First-principles data

v2-sregTM predicts that AlRuO3 (R-3, No. 148) has an electronic density of states near the Fermi level (within about 0.2 eV) of 0.316 states/eV per atom, a spin polarization ratio near the Fermi energy of -99.29 % and a maximum local spin moment of 0.865 Bohr magnetons.
r2SCAN gives GdPtAl4Ge2 (R-3m) a net magnetization of 0.9 μB/atom.
PBEsol+SOC gives FeB (I41/amd) (at 10 GPa) an electronic density of states near the Fermi level (within about 0.2 eV) of 0.715 states/eV per atom, a maximum local spin moment of 1.321 Bohr magnetons and a magnitude of the largest atomic orbital magnetic moment of 0.029 Bohr magnetons. As measured, FeB (Pnma) at ambient pressure has an ordered moment of 1.1 μB (for Fe, 4 K, magnetisation).
HSE06 gives Gd2NBi (P4/nmm, No. 129) a theoretical band gap of 0.0 eV.
HSE06 predicts that CsBrF6 (R-3m) (remark: doubtful: two programs disagree under PBEsol) has a volume of 20 Å3/atom. Measurements on CsBrF6 (R-3) find a volume of 17.48 Å³/atom (diffraction).
PBEsol gives Co5Zr (F-43m, No. 216) a net magnetization of 1.1 μB/atom.
PBEsol gives Al2Ag3Ta (P6_3/mmc, No. 194) a volume of 16 Å3/atom.
rev-vdW-DF2 predicts that SnCaCl4 (C2/m, No. 12) (keeping the CaSnBr4 lattice) has a directionally averaged hole effective mass (harmonic mean) of 1.483 m_0, a G_Hill of 4.26 GPa, a Young's modulus E in the Hill approximation of 9.64 GPa and a νH of 0.131.
evGW@r2SCAN predicts that elemental sulfur (S) (P3_221, No. 154) ((11-20) in-plane biaxial strain of +1.5%) has a theoretical minimum direct energy gap of 4.616 eV.
HSE06 gives SrB2S4 (R-3, No. 148) ((0001) in-plane biaxial strain of +1%) a theoretical band gap of 4.0 eV.
PBEsol predicts that In2Ga5As5Sb2 (R3m) has a volume of 26 Å3/atom.
HSE06 gives Ni3Pt4Cr (I4/mmm, No. 139) (-3.6% [001] uniaxial strain, lateral dimensions fixed) an electronic density of states near the Fermi level (within about 0.2 eV) of 0.379 states/eV per atom, a spin polarization ratio near the Fermi energy of -42.93 % and a maximum local spin moment of 2.952 Bohr magnetons.
evGW0@r2SCAN gives Al3GaBP5 (R3m, No. 160) ((10-10) in-plane biaxial strain of +0.5%) a theoretical band gap of 2.0 eV.
r2SCAN gives AgCuNi12Pd2 (Cmmm, No. 65) a theoretical band gap of 0.0 eV.
r2SCAN predicts that AgCoLa2 (P4/mmm, No. 123) (remark: doubtful) has an average Fermi velocity of 3.649 10⁵ m/s.
HSE06 gives Al2CoSr2O6 (C2/m, No. 12) a net magnetization of 0.3 μB/atom.